[r²SCAN] VAlB4 [Pmmm]: volume = 8.1 Å³ per atom
[r²SCAN] CsLi2TlI4 [P-4m2]: volume = 38.1 Å³ per atom
[r²SCAN+rVV10] Hg2MoO4 [P2/c]: volume = 18.6 Å³ per atom
[r²SCAN+rVV10] Pb3HfSiS7 [P6_3]: volume = 24.3 Å³ per atom
[r²SCAN] RbScS2 [R-3m]: volume = 24.4 Å³ per atom [experiment: volume = 23.98 Å³/atom (293 K, diffraction)]
[r²SCAN] Li2AuGa2 [R-3m]: volume = 14.8 Å³ per atom
[r²SCAN] Zr2Pd [I4/mcm]: volume = 20.2 Å³ per atom [experiment: Zr2Pd (I4/mmm): volume = 19.87 Å³/atom (diffraction)]
[r²SCAN+rVV10] Na6BaCl8 [Fm-3m]: volume = 24.6 Å³ per atom
[r²SCAN+rVV10] BaSrMg2S4 [Cm]: volume = 24.8 Å³ per atom
[r²SCAN+rVV10] NaLiO2 [P6_3/mmc]: volume = 9.9 Å³ per atom
[r²SCAN] TaP [P63/mmc]: volume = 15.7 Å³ per atom
[r²SCAN+rVV10] MgRhSeCl3 [P2_1/m]: volume = 21.3 Å³ per atom
[PBE] SrSiP2 [I-42d]: volume = 23.2 Å³ per atom
[r²SCAN+rVV10] Y2SnTe5Se2 [Cmcm]: volume = 28.4 Å³ per atom
[r²SCAN] DyTl3 [P4/mmm]: volume = 27.8 Å³ per atom
[r²SCAN+rVV10] CaScSbTe [P4/mmm]: volume = 28.2 Å³ per atom
[r²SCAN+rVV10] Ni2TaTe2 [C2/m]: volume = 19.5 Å³ per atom [experiment: Ni2TaTe2 (Pnma): volume = 19.68 Å³/atom (diffraction)]
[PBEsol] Nb3BN [Cmcm]: volume = 12.5 Å³ per atom
[PBEsol] TcRh2 [P-6m2]: volume = 13.7 Å³ per atom
[r²SCAN] HBO2 [P2_12_12_1]: volume = 7.0 Å³ per atom [experiment: HBO2 (P21/c): volume = 8.79 Å³/atom (183 K, diffraction)]
[r²SCAN] Ca4Al8TeSe15 [P2]: volume = 25.9 Å³ per atom
[r²SCAN] Ni3Tl2Se2 [R-3m]: volume = 18.7 Å³ per atom
[r²SCAN] NS [Cmc2_1]: volume = 19.2 Å³ per atom
[r²SCAN] TbNi2Sn2 [P4/nmm]: volume = 19.1 Å³ per atom